formula & symmetry & system & functional & remark & result & experimental value \\
\hline
NbSi3C4 & P3m1 & - & GFN1-xTB (tight binding) & - & volume per atom 12 Å³ per atom & - \\
Al$_5$Ta$_3$ & P4/mmm & substitutional Si on the Al site (next to 8 Al and 4 Ta), 5% Si & SCAN & - & DOS near E$_F$ (about ±0.4 eV) 0.423 states/eV per atom & - \\
RbGeCl3 & P21/m & (100) surface, 10.9 Å film & PBEsol & - & γ$_{surf}$ 0.1 J m-2 & - \\
Sc$_2$YLaO$_6$ & R3 & neutral Sc vacancy (site 1 of 2), 30-atom cell & HSE06 & - & calculated largest E$_g$ near the Fermi energy 3.605 eV; calculated occupied-unoccupied gap 1.626 eV; total magnetic moment per cell 3 Bohr magnetons; maximum spin magnetic moment on a single atom 0.526 Bohr magnetons & - \\
ordered Hf$_{0.5}$Zr$_{0.5}$O$_2$ & P$\bar{4}$m2 & substitutional Bi on the Zr site, 1 in 4 & HSE06@PBE & - & calculated largest E$_g$ near the Fermi energy 4.139 eV; calculated occupied-unoccupied gap 0.895 eV; total magnetic moment per cell 0.995 Bohr magnetons; maximum spin magnetic moment on a single atom 0.163 Bohr magnetons & - \\
Ti$_2$ZrN$_3$ & I4/mmm & neutral H interstitial, 30-atom cell & PBEsol & - & DOS near E$_F$ (about ±0.4 eV) 0.385 states/eV per atom & - \\
GeSiO4 & P-421m & (100) surface, 8.7 Å film & PET-OMat-S+D3(BJ) (machine-learned potential) & - & γ$_{surf}$ 1.3 J m-2 & - \\
Hf$_3$S$_4$Se$_2$ & C2/m & - & PBE+D3(BJ) & doubtful & effective mass of electrons 0.51 m₀ & - \\
Ga2BAs3 & Imm2 & (100) surface, 5.7 Å film & PBE & - & CBM depth below vacuum 4.8 eV & - \\
ordered Sc$_{0.5}$In$_{0.125}$Al$_{0.375}$N & C2/m & neutral N vacancy (next to 4 Al and 2 Sc), 48-atom cell & PBE & - & calculated largest E$_g$ near the Fermi energy 0.631 eV; calculated occupied-unoccupied gap 0.000 eV & - \\
ordered GaSe$_{0.5}$S$_{0.5}$ & P$\bar{6}$m2 & substitutional As on the Se site, 1 in 8 & PBE+D3(BJ) & - & unit-cell edge length a 3.723 Å; c-axis length 15.22 Å; mean distance between the dopant and its 3 nearest neighbours 2.404 Å; relative change in mean atomic volume -1.180 % & - \\
RbF (rubidium fluoride) & - & (001)-oriented slab, about 11 Å thick & LDA & - & calculated E$_g$^dir 5.235 eV & - \\
AcN (actinium mononitride) & P6$_3$mc & - & LDA & - & DOS near E$_F$ (about ±0.4 eV) 0.113 states/eV per atom & - \\
WC-type molybdenum monophosphide & - & (11$\bar{2}$0) facet, 9.6 Å film & PBEsol & - & electron work function 4.6 eV & - \\
Ta$_2$CN & P3m1 & (11$\bar{2}$0) facet, 9.7 Å film & PBEsol & - & γ$_{surf}$ 1.8 J m-2 & - \\
CuInAl & F-43m & (110) surface, 6.5 Å film & PBE & - & calculated VBM–CBM gap 0.0 eV & - \\
L1₁-ordered CuPt & - & neutral Pt vacancy, 32-atom cell, Cu-rich & PBEsol & - & formation enthalpy 1.7 eV & - \\
ZrNiP$_2$ & P4/nmm & (100) facet, 7.2 Å film & PBE & - & electron work function 4.5 eV & - \\
Mn$_2$CsP$_2$ & I4/mmm & substitutional Se on the P site, 1 in 10 & SevenNet-l3i5 (machine-learned potential) & - & ΔE$_{sub}$ -0.2 eV & - \\
VWGe$_4$ & F222 & - & PBE & - & net magnetic moment μ 0.1 μ_B/atom & - \\
Bi$_4$Ca$_8$SO & Cmmm & - & PBEsol & - & crystal density 5.072 g/cm3; nearest-neighbor distance averaged over all atoms 2.709 Å; unit-cell edge length a 6.909 Å; lattice parameter b 16.54 Å; c-axis length 6.904 Å; mean nearest-neighbour (NN) distance of oxygen for a coordination number of 4 2.279 Å & - \\
ordered Cd$_{0.5}$Hg$_{0.5}$S$_{0.5}$Se$_{0.5}$ & R3m & substitutional As on the Se site, 1 in 7 & PBEsol & - & unit-cell edge length a 4.229 Å; c-axis length 20.77 Å; mean distance between the dopant and its 4 nearest neighbours 2.564 Å; relative change in mean atomic volume -0.223 % & - \\
Ir$_6$ThLaB$_4$ & P6/mmm & - & PET-MAD-S 1.6 (machine-learned potential) & - & volume per atom 14 Å³ per atom & - \\
β-gallium monosulfide & - & 2D slab, 2 layers & PET-OMAD-S+D3(BJ) (machine-learned potential) & - & energy of cleavage 0.5 J m-2 & - \\
In (indium metal) & Im$\bar{3}$m & (111) facet, 8.8 Å film & MACE-MPA-0 (machine-learned potential) & doubtful & γ$_{surf}$ 0.3 J m-2 & In (phase not stated): mean surface energy 0.674 J/m² (high temperature, printed temperature unit doubtful) \\
tetragonal Cu1 Li2 S4 V1 & P$\bar{4}$2m & - & PET-OMAD-S (machine-learned potential) & - & Debye temperature Θ$_D$ from the average sound velocity 208.6 K & - \\
monoclinic indium(II) selenide & C2/m & - & LDA & - & calculated VBM–CBM gap 0.4 eV & InSe (R3m): band gap 1.22 eV (modulated reflectance at room temperature) \\
ZrCl3 & P63/mcm & - & r2SCAN+D3(BJ) & - & unit-cell edge length a 6.345 Å; c-axis length 6.006 Å & a = 6.38 Å (β-TiCl3 type, X-ray diffraction) \\
Ag$_2$Mg & Cmcm & (001) facet, 4.8 Å film & r2SCAN & doubtful: it includes the strain energy of another functional's geometry & γ$_{surf}$ 0.8 J m-2 & - \\
CdCl2-type cobaltous chloride & - & - & rVV10 & - & calculated VBM–CBM gap 0.5 eV & optical gap 3.35 eV (single crystal, charge-transfer absorption edge) \\
ordered W$_{0.5}$Mo$_{0.5}$O$_2$ & Cm & - & PBE+D3(BJ) & - & unit-cell edge length a 10.09 Å; lattice parameter b 2.824 Å; c-axis length 4.892 Å; crystal density 8.296 g/cm3; nearest-neighbor distance averaged over all atoms 2.035 Å; angle β between the conventional lattice vectors a and c 99.32 ° & - \\
CuTa & R$\bar{3}$m & (10$\bar{1}$0) facet, 5.6 Å film & EAM (force field) & - & γ$_{surf}$ 2.0 J m-2 & - \\